Computed values

crystal  space group  case  theory  remark  average volume per atom [A^3/atom]  measured
AlB2P2As  I-4m2, #119  -  r2SCAN+D4  -  14.9  -
AuSbSe2  R-3m, #166  -  r2SCAN meta-GGA  -  23.1  -
C54 RuAl2  -  ε_biax = +1% in the (100) plane  HSEsol  -  13.6  -
Cd2Al2S2Se3  P-3m1, #164  -  r2SCAN+D3(BJ)  -  23.1  -
TlInTi2O7  C2, #5  -  r2SCAN meta-GGA  -  14.1  -
BaSrAsI  R3m, #160  ε_biax = -0.8% in the (11-20) plane  HSE06 hybrid DFT  -  38.8  -
AuGeTe4  C2/m  -  r2SCAN meta-GGA  -  27.0  -
CsKWO2F4  Cm, #8  ε_biax = -1.5% in the (001) plane  PET-OMat-S (machine-learned potential)  doubtful: it relaxed to a cell whose proportions differ from the given one's by over 8%  20.0  -
Na2InBiIBr5  P1, #1  -  PET-OMat-S (machine-learned potential)  -  36.9  -
SrCa2As2  P-3m1  -2.4% biaxial strain in the (0001) plane  optB88-vdW  -  29.8  -
BAl5N4P2  P3m1  -  r2SCAN meta-GGA  -  12.1  -
GeAl2ZrO6  P-3m1  -  r2SCAN+rVV10  -  11.3  -
rhombohedral silver fulminate (AgNCO)  -  -  PET-OMat-S+D3(BJ) (machine-learned potential)  -  16.8  volume = 16.27 Å³/atom (diffraction)
Bi2O2Te  I4/mmm, #139  ε_biax = +0.8% in the (001) plane  HSE06 hybrid DFT  -  20.3  -
CdGa2Se4  P-42m, #111  -  r2SCAN+D3(BJ)  -  25.6  CdGa2Se4 (I-4): volume = 25.28 Å³/atom (diffraction)
In2GaAlAs4  Amm2, #38  -  GGA-PBEsol  -  25.3  -
CaVO2  R-3m, #166  -  HSEsol  not the ground state  11.3  -
Mg4BrClI6  Cm  -  PET-OMAD-S+D3(BJ) (machine-learned potential)  -  29.2  -
PdAuAgSn2  P3m1, #156  -  r2SCAN meta-GGA  -  20.6  -
PtSi2  Fm-3m, #225  -  HSE06 hybrid DFT  -  15.8  -
wurtzite CdO  -  uniaxial strain ∥ [1-100]: +2%  MACE-MPA-0 (machine-learned potential)  -  17.1  unstrained CdO (Fm-3m): volume = 12.94 Å³/atom (diffraction)
InFeB2O6  R-3  -  r2SCAN meta-GGA  not the ground state  9.7  -
BaIrRhP2  I-4m2, #119  -  PET-OMat-S (machine-learned potential)  -  20.2  -
CsK2Cu3As2  R-3m, #166  -  r2SCAN meta-GGA  -  26.0  -
Pb3O4  P21/c, #14  -  r2SCAN+rVV10  -  18.3  Pb3O4 (Pbam): volume = 18.21 Å³/atom (240 K, diffraction)
Sc2CoIn  P4/mmm, #123  -  r2SCAN meta-GGA  -  19.1  -
CaSn2Sb  P4/mmm, #123  ε_biax = -3% in the (001) plane  HSE06 hybrid DFT  -  26.4  -
Bi2STeCl2  P3m1, #156  uniaxial strain ∥ [0001]: -1%  PET-MAD-S 1.6+D3(BJ) (machine-learned potential)  -  30.1  -
Ba3MgO  Pm-3m, #221  ε_biax = +1% in the (001) plane  optB88-vdW  -  34.5  -
Ba3SrAg4S6  Cm, #8  -  GGA-PBEsol  -  24.0  -
In2AlGaN3P  Cm, #8  -  PET-MAD-S 1.6 (machine-learned potential)  -  15.2  -
MnPd2O6  P-31m  -  optB86b-vdW+U  -  11.3  -